Within HSE06@PBE, trigonal ordered ZnS0.75Se0.25 (P3m1) (at 3 GPa) is found to have a calculated smallest direct gap of 2.890 eV.
Within WC, α-V2O5 (Pmmn) is found to have a calculated smallest direct gap of 1.965 eV. In experiments on it, the smallest direct gap is 2.3 eV (powder, diffuse reflectance).
rhombohedral ordered Mg0.5Zn0.5SiO3 (R3) was studied in HSE06@PBE, where its calculated smallest direct gap equals 6.763 eV.
orthorhombic ordered Zr0.75Ti0.25S2 (Amm2) (at 1.5 GPa) was studied in PBE, where its calculated smallest direct gap equals 0.549 eV.
cubic ordered Ge2.5Si0.5N4 (F-43m) (+3% biaxial strain in the (111) plane, other dimensions held) was studied in PBE, where its calculated smallest direct gap equals 1.385 eV.
Within PBE, monoclinic MgHg5S6 (Cm) (remark: doubtful: the gap is so narrow that the bands may be crossed or inverted) is found to have a calculated smallest direct gap of 0.039 eV.
α-rhombohedral B (-2.4% biaxial strain in the (10-10) plane, other dimensions held) was studied in PBEsol, where its calculated smallest direct gap equals 1.565 eV. In the lab, B (amorphous) shows a smallest direct gap of 2.08 eV (298 K, onset of direct absorption, tentative assignment, 0.37 um film, optical absorption).
Within HSEsol, Ge2BiSbTe5 (P3m1) is found to have a calculated smallest direct gap of 0.684 eV.
Ga3AlO6 (Cm) (-1.2% uniaxial strain along [010]) was studied in HSE06@PBE, where its calculated smallest direct gap equals 4.348 eV. As measured, Al0.5Ga1.5O3 (alloy, monoclinic beta, C2/m) has a band gap of 5.15 eV (film, XPS energy loss onset).
Within PBEsol, orthorhombic ordered Hf0.75Zr0.25O2 (Pmm2) (+1.5% biaxial strain in the (100) plane) is found to have a calculated smallest direct gap of 4.396 eV.
orthorhombic ordered In0.25Al0.75Sb (Pmm2) (-2.25% biaxial strain in the (100) plane) was studied in GW (G0W0 from PBEsol), where its calculated smallest direct gap equals 1.196 eV.
hexagonal ordered W0.25Mo0.75S2 (P-6m2) was studied in HSE06@PBE, where its calculated smallest direct gap equals 2.227 eV.
KSbS2 (C2/c) (+1.12% shear strain between [001] and [010]) was studied in HSE06@PBE, where its calculated smallest direct gap equals 2.326 eV. Experiment gives unstrained KSbS2 (C2/c) a band gap of 1.67 eV (polycrystal, 300 K, database entry flagged as not calculated).
cubic RbGeI3 was studied in PBEsol, where its calculated smallest direct gap equals 0.291 eV.
Within PBE, a sheet of InI is found to have a calculated smallest direct gap of 2.134 eV.
monoclinic ScGa2BP4 (Pm) was studied in PBEsol, where its calculated smallest direct gap equals 0.860 eV.
A sheet of ordered Cd0.25Zn0.75O was studied in HSE06, where its calculated smallest direct gap equals 3.619 eV.
Within PBEsol, rhombohedral GaAlO3 (R3c) (+1.5% uniaxial strain along [0001]) is found to have a calculated smallest direct gap of 3.865 eV. Experimentally, GaAlO3 (alloy, R-3c) has a band gap of 6.45 eV (film, XPS energy-loss onset).
tetragonal HfGeSi4N8 (I-4) (-4.5% biaxial strain in the (001) plane) was studied in GFN1-xTB (tight binding), where its calculated smallest direct gap equals 2.195 eV.
trigonal GeCl2 (P-3m1) was studied in HSEsol, where its calculated smallest direct gap equals 3.445 eV.
α-BiF3 was studied in HSE06@PBE, where its calculated smallest direct gap equals 6.059 eV.
Ruddlesden–Popper Li2SrNb2O7 (I4/mmm) was studied in PBE+D2, where its calculated smallest direct gap equals 2.050 eV.
Within HSE06, zinc-blende AlP (F-43m) (-1% biaxial strain in the (110) plane) is found to have a calculated smallest direct gap of 4.262 eV. As measured, unstrained AlP (F-43m) has a smallest direct gap of 3.62 eV (experimental value from Madelung's handbook).
tetragonal Ga2Al2B3As7 (I-4m2) (at 5 GPa) was studied in PBEsol, where its calculated smallest direct gap equals 0.467 eV.
A sheet of BN was studied in LDA (VWN), where its calculated smallest direct gap equals 4.560 eV.
Within LAK, fluorite TiO2 (Fm-3m) is found to have a calculated smallest direct gap of 2.357 eV. Experimentally, TiO2 (anatase, I41/amd) has a smallest direct gap of 3.5 eV.
Within HSE06@PBE, monoclinic ordered Ge1.5Si1.5N4 (C2) (+3% biaxial strain in the (001) plane) is found to have a calculated smallest direct gap of 3.962 eV.
skutterudite CoSb3 was studied in WC, where its calculated smallest direct gap equals 0.178 eV. When CoSb3 (Im-3) is measured, the band gap is 0.23 eV (skutterudite).
orthorhombic GeSi2 (Imma) was studied in PBEsol, where its calculated smallest direct gap equals 0.846 eV.
Within PBEsol, Na4Cl3Br (P4/mmm) is found to have a calculated smallest direct gap of 3.380 eV.
Within SCAN, Na4AsBr (I4/mmm) (remark: doubtful: the gap is so narrow that the bands may be crossed or inverted) is found to have a calculated smallest direct gap of 0.125 eV.
A sheet of BAs was studied in r²SCAN, where its calculated smallest direct gap equals 0.978 eV.